HSE06 gives cadmium vanadium oxide (CdV2O4) (space group Cmcm) (remark: not the ground state; doubtful: it relaxed to a cell whose proportions differ from the given one's by over 8%) a magnetic moment per atom of 0.57 μB per atom.

LDA predicts that L10 iron palladium (space group P4/mmm) (spin spiral, turn angle 120°) has a magnetic moment per atom of 0.00 μB per atom. As measured, Fe0.5Pd0.5 (alloy, Fm-3m) has a saturation moment per atom of 1.586 μB.

r²SCAN gives MnNi3Ga2 (space group P-3m1) (spins parallel) a magnetic moment per atom of 0.76 μB per atom.

HSE06 gives Co3AgCu4 intermetallic (space group Cm) (strained +2.25% in shear between [100] and [010]) (remark: doubtful: the cells may be in different spin or electronic states, so their differences needn't come from the stated change) a magnetic moment per atom of 0.74 μB per atom.

PBEsol predicts that Co2Ag2Ir3 intermetallic (space group Cm) (biaxial ε_∥ = -1.6%, (001) plane) has a magnetic moment per atom of 0.54 μB per atom.

PBEsol predicts that ordered Zr0.5Ti0.5Co (space group Fm-3m) has a magnetic moment per atom of 0.25 μB per atom.

r2SCAN-L predicts that CoNi2Pd2Cu3 intermetallic (space group P4mm) has a magnetic moment per atom of 0.41 μB per atom.

HSE06 predicts that Fe7Ni2 intermetallic (space group P-3m1) (biaxial ε_∥ = +1.2%, (0001) plane) has a magnetic moment per atom of 2.48 μB per atom.